[HSE06, corrected for spin-orbit coupling] L12 Fe3Pt [Pm-3m]: formation energy per atom = -0.27 eV atom⁻¹
[HSE06+D3] cadmium chromium selenide spinel (remark: D3 may have made this false): cell volume per atom = 21.5 Å3/atom; vs measured: volume 22.07 Å³/atom (diffraction)